Task: estimate the PET-OMAD-S+D3(BJ) (machine-learned potential) result for CsKTe (P4/nmm).
Answer: Hill shear modulus 6.44 GPa, polycrystalline Young's modulus (Hill) 16.98 GPa, C11 23.50 GPa, C12 9.31 GPa, C13 12.18 GPa and C33 26.45 GPa

Task: estimate the r²SCAN+D3(BJ) result for LaY2F3At6 (Cm) (remark: doubtful).
Answer: me* 0.79 mₑ

Q: What does HSE give for Li2KF3 (Immm)?
A: The theoretical minimum direct energy gap is 9.369 eV, the Hill shear modulus is 26.69 GPa, the polycrystalline Young's modulus (Hill) is 68.15 GPa, the Poisson's ratio (Hill) is 0.277, the aggregate compressional wave velocity VP is 5.751 km/s and the transverse acoustic velocity vT in polycrystalline form is 3.194 km/s.

Q: What does OFR2 give for AlSiS (R-3m)?
A: The theoretical minimum direct energy gap is 1.531 eV.

Task: estimate the r²SCAN-L result for Cd3Mg2S4Se (Imm2) (+0.75% biaxial strain in the (001) plane).
Answer: mean atomic volume 25.0 Å3/atom

Q: What does SevenNet-l3i5 (machine-learned potential) give for PtRb2O2 (Immm)?
A: The mean atomic volume is 19.7 Å3/atom.

Q: What does r²SCAN give for Cd4MgZnSe5Te (Cm) (-3% biaxial strain in the (001) plane, other dimensions held)?
A: The theoretical minimum direct energy gap is 1.324 eV.

Q: What does GGA-PBEsol give for Ta4Ni2S11O (Cm) (remark: doubtful: the cell and its end members may not have kept one structure)?
A: The ΔE_mix vs. P42/mnm NiTa2O6 and P42/mnm NiTa2S6 is 25.75 meV atom⁻¹.

Task: estimate the HSE result for SnSrO3 (C2/m).
Answer: mean atomic volume 14.9 Å3/atom
As measured, SnSrO3 (Pnma) has a volume of 13.07 Å³/atom (diffraction).

Task: estimate the GGA-PBEsol result for Ag2NaLiI4 (I-42m).
Answer: static relative permittivity 5.6

Q: What does GGA-PBEsol give for NiCo2Ti (P4/mmm)?
A: The aggregate compressional wave velocity VP is 6.581 km/s, the transverse acoustic velocity vT in polycrystalline form is 3.603 km/s and the Debye temperature from elastic wave velocities is 534.9 K.

Task: estimate the GGA-PBEsol result for In3CuRh2 (Cmmm).
Answer: mean atomic volume 16.3 Å3/atom

Q: What does AM05 give for SnNi6Hf (P-6m2)?
A: The mean atomic volume is 12.4 Å3/atom.

Q: What does r²SCAN give for Zn5CdS4Se2 (P3m1)?
A: The mh* (harmonic average over directions) is 0.493 mₑ.

Q: What does r²SCAN+D3(BJ) give for Mg4BrClI6 (Cm)?
A: The mean atomic volume is 32.3 Å3/atom.

Task: estimate the GGA-PBEsol result for K2Sb2SSe3 (P1).
Answer: Debye temperature from elastic wave velocities 151.8 K